Calculated properties

Compound	Space group	System	Theory	Remark	Result	measured
TiIr	Cmmm, No. 65	+0.75% isotropic strain within the (001) plane	HSE06	-	lowest zone-center optical phonon frequency (negative if imaginary) 106.1 1/cm	-
AgRhPbS4	Imma, No. 74	-	PBE0-1/3	-	theoretical band gap E_g 1.9 eV	-
CsNaLiF3	I4mm, No. 107	-	AK13	-	relative permittivity ε_r (electronic contribution, averaged over directions) 1.990; mean long-wavelength refractive index 1.411; signed birefringence (n_ε − n_ω) -0.009	-
Sr2K2NiO2Te2	I4/mmm, No. 139	-	HSE06	not the ground state	largest on-site spin moment 1.751 μ_B	-
SrCaI4	P2/m	+2% biaxial strain in the (100) plane	HSE06+D3	-	maximum distance from I to its first-shell neighbors 3.303 Å; out-of-plane strain ε_⊥ for the (100) orientation -1.766 %	-
KSePTe	Cc, No. 9	-	GGA-PBEsol	-	crystallographic density D_x 3.214 g/cm^3; mean nearest-neighbor separation 2.611 Å; lattice constant a 12.26 Å; b-axis lattice constant 7.078 Å; cell length c 6.597 Å; angle between the a and c axes of the conventional cell 93.15 degrees	-
Ba6S5Te	C2/m, No. 12	under +4.5% shear between [001] and [010]	r²SCAN	-	mean nearest-neighbor separation 3.169 Å; shortest bond length from S to its first coordination sphere 3.121 Å; maximum distance from S to its first-shell neighbors 3.342 Å	-
InGaP2	R3m, No. 160	-	r²SCAN	without LO-TO splitting	ω_max(Γ) 372 1/cm	InGaP2 (alloy, F-43m): highest zone-centre phonon 372 cm⁻¹ (infrared transmission)